Computed values

[mBEEF] LiScNiSn [F-43m]: average volume per atom = 15.4 Å³ per atom
[r²SCAN] ordered Sc0.5Al0.5N [P3m1], biaxial ε∥ = -1%, (11-20) plane: average volume per atom = 12.3 Å³ per atom
[PET-MAD-S 1.6 (machine-learned potential)] Lu2AsTe [R-3m] (remark: without LO-TO splitting): ω_max(Γ) = 199 cm⁻¹
[BEEF-vdW] Cs2AgAuTe2 [P-6m2], [0001] axis strained uniaxially by -0.5%: strain energy = 0.097 meV/atom, applied uniaxial stress (σ > 0 for tension) = -0.129 GPa
[LDA] RaTiO3 [Pm-3m]: C44 = 134.0 GPa, Poisson's ratio (Hill) = 0.240, polycrystalline longitudinal sound velocity = 6.458 km s⁻¹, isotropic aggregate VS = 3.778 km s⁻¹, elastic Debye temperature θD = 533.6 K
[HSE06+BSE] tetragonal LaVO4 [I41/amd] (remark: doubtful): binding energy of the first direct exciton = 1.072 eV, E_opt (first bright exciton) = 3.955 eV, refractive index at 589 nm including excitonic effects = 2.113
[r²SCAN] MgHg2S3 [Cc], +1.2% uniaxial strain along [010]: strain energy = 0.525 meV/atom, applied uniaxial stress (σ > 0 for tension) = 0.569 GPa
[r²SCAN] magnesium silver antimonide [F-43m] (remark: doubtful: differences from other cells or methods may come from unequal k-meshes, smearings or other settings): mean coefficient of linear thermal expansion at T = 300 K = 17.35 ppm/K, Gruneisen gamma at 300 K = 1.973; vs experimental value: linear thermal expansion coefficient 21 10⁻⁶/K (300 to 693 K, high-temperature powder X-ray diffraction)
[WC] RuGa2 [Fddd] (remark: doubtful: the gap is so narrow that the bands may be crossed or inverted): calculated minimum vertical band gap = 0.916 eV
[LDA] Y4HfRu [P4/mmm]: E_form = -0.08 eV per atom
[r²SCAN] Sc2InAl3N6 [P3m1]: conduction-band effective mass = 0.57 mₑ
[rev-vdW-DF2] Mo4Pt3Rh [Cmm2] (remark: doubtful: it includes the strain energy of another functional's geometry): E_form = -0.33 eV per atom